Experiment gives ZnMgO2 (alloy, P63mc) a band gap of 4.5 eV (film). ZnMgO2 (Cmmm) (-0.75% (001) biaxial strain) was studied in MS1, where its computed minimum vertical band gap equals 2.412 eV.
PbZrBa2O6 (I4/m) was studied in revPBE0, where its computed minimum vertical band gap equals 4.495 eV.
Ca4NaB3N6 (Im-3m) was studied in LAK, where its computed minimum vertical band gap equals 3.405 eV.
MgS (R3m) was studied in HISS, where its computed minimum vertical band gap equals 5.134 eV.
CdPb5S5Se (P3m1) (uniaxial strain ε = -1% along [0001]) was studied in hybrid DFT (HSE06), where its computed minimum vertical band gap equals 0.942 eV, its energy relative to the unstrained structure equals 0.462 meV/atom and its uniaxial stress (tension positive) equals -0.571 GPa.
Within rMGGAC, BaZrP2O8 (P-3m1) is found to have a computed minimum vertical band gap of 4.903 eV.
Within M11, Ga6Se5S (P3m1) is found to have a computed minimum vertical band gap of 6.234 eV.
Within PBEsol+D3(BJ), HgCd2MgS4 (I-42m) (+1% biaxial strain in (001), no Poisson relaxation) is found to have a computed minimum vertical band gap of 0.985 eV.
Measurements on Bi2GeO5 (orthorhombic, Cmc21) find an optical gap of 3.35 eV (powder, nanostructure, from absorption edge near 370 nm, nanosheet microflowers, UV-vis diffuse reflectance). Bi2GeO5 (Cmc2_1) (-0.75% (100) biaxial strain) was studied in DFT (LDA), where its computed minimum vertical band gap equals 2.503 eV.
Within GW (G₀W₀@PBEsol), ScAs3Se6 (R3m) is found to have a computed minimum vertical band gap of 0.959 eV.
NbRbS2 (P-6m2) (at the lattice parameters of KNbS2) was studied in HSE03, where its computed minimum vertical band gap equals 1.420 eV.
Within r2SCAN+D3(BJ), Ga3AlIn2Sb6 (P1) is found to have a computed minimum vertical band gap of 0.425 eV.
Sn3GeS2Se6 (P3m1) was studied in r2SCANh, where its computed minimum vertical band gap equals 1.150 eV.
CdCaOS (P6_3mc) (at the lattice parameters of CaCdOSe) was studied in SG4, where its computed minimum vertical band gap equals 1.577 eV.
Within hybrid DFT (HSE06), Sn3O4 (P2_1/c) (+2.4% (100) biaxial strain) is found to have a computed minimum vertical band gap of 2.990 eV.
Within hybrid DFT (HSE06), Al2Ga2Te3Se3 (Cm) is found to have a computed minimum vertical band gap of 1.572 eV.